{"compound": "rhombohedral GdFClI", "space_group": "R3m", "method": "HSE06+D3(BJ)", "computed energy band gap [eV]": 3.66}
{"compound": "MgAgInSe3", "space_group": "Cm", "method": "PBE0", "computed energy band gap [eV]": 1.82}
{"compound": "monoclinic MgZn2Se3", "space_group": "Cm", "method": "DSH", "computed energy band gap [eV]": 3.36}
{"compound": "hexagonal LuAgSn", "space_group": "P63mc", "method": "HSE12", "computed energy band gap [eV]": 0.00}
{"compound": "zinc-blende CdO", "experiment": "CdO (Fm-3m): band gap = 0.8 eV", "method": "mTASK", "computed energy band gap [eV]": 0.96}
{"compound": "monoclinic ZnSn2", "space_group": "C2/m", "method": "DFT-PBEsol", "computed energy band gap [eV]": 0.00}
{"compound": "B-Ta2O5", "system": "(001) in-plane biaxial strain of -1%", "experiment": "unstrained Ta2O5 (phase not stated): band gap = 4.2 eV (300 K)", "method": "DFT-HSE06", "computed energy band gap [eV]": 4.79}
{"compound": "monoclinic Ba2MgTeO6", "space_group": "C2/m", "system": "fixed Sr2MgTeO6 cell", "method": "DFT-HSE06", "computed energy band gap [eV]": 4.69}
{"compound": "trigonal PbCdSnTe3", "space_group": "P3m1", "method": "MVS", "computed energy band gap [eV]": 0.19}
{"compound": "tetragonal TiNiSi4", "space_group": "P4/mmm", "system": "(100) in-plane biaxial strain of -1.6%", "method": "DFT-HSE06", "computed energy band gap [eV]": 0.00}
{"compound": "trigonal TiSi2Se6", "space_group": "P-31m", "method": "HISS", "computed energy band gap [eV]": 0.00}
{"compound": "tetragonal Au4SbPBi2", "space_group": "I-4", "method": "r²SCAN+SOC", "computed energy band gap [eV]": 0.00}
{"compound": "cubic SrAl2Y", "space_group": "Fm-3m", "method": "DFT-HSE06", "computed energy band gap [eV]": 0.00}
{"compound": "Ge2Si3C2", "space_group": "R3m", "system": "at 6 GPa", "method": "DFT (LDA)", "computed energy band gap [eV]": 0.00}
{"compound": "tetragonal CrPt5", "space_group": "P4/mmm", "method": "PBEsol+DMFT", "computed energy band gap [eV]": 0.00}
{"compound": "orthorhombic InTaO4", "space_group": "Cmmm", "system": "(001) in-plane biaxial strain of +3%", "method": "SCAN+rVV10", "computed energy band gap [eV]": 2.74}